Computed values

DFT (PBEsol) gives rock-salt niobium(IV) carbide (space group Fm-3m) (pressurized to 7.5 GPa) a resistivity at 300 K of 15.8 μΩ cm. Measurements on NbC (Fm-3m) at ambient pressure find a resistivity of 19 μΩ cm.
DFT (PBEsol) gives AlB2-type magnesium diboride (space group P6/mmm) (uniaxial [0001] strain of +0.8%) a resistivity at 300 K of 6.0 μΩ cm. Experimentally, unstrained MgB2 (P6/mmm) has a resistivity of 9.6 μΩ cm (polycrystal, 300 K).
DFT (PBEsol) gives L12 AgPt3 a resistivity at 300 K of 7.5 μΩ cm.
DFT (PBEsol) gives MoVC (space group P3m1) (on the lattice of TaVC) a resistivity at 300 K of 13.5 μΩ cm.
DFT (PBEsol) predicts that CaF2-type cobalt disilicide (uniaxial [001] strain of -2%) has a resistivity at 300 K of 9.1 μΩ cm. In experiments on unstrained CoSi2 (Fm-3m), the resistivity is 15 μΩ cm (single crystal, 298 K, high residual resistivity from defects).
DFT (r2SCAN) predicts that RuO2 (space group P42/mnm) has a resistivity at 300 K of 32.6 μΩ cm. In experiments on it, the resistivity is 35 μΩ cm (rutile, 300 K).
DFT (PBEsol) gives AlB2-type vanadium diboride (space group P6/mmm) a resistivity at 300 K of 7.6 μΩ cm. Experimentally, it has a resistivity of 16 μΩ cm.
DFT (PBEsol) predicts that rock-salt tantalum monocarbide has a resistivity at 300 K of 15.0 μΩ cm. In the lab, it shows a resistivity of 30 μΩ cm (NaCl type).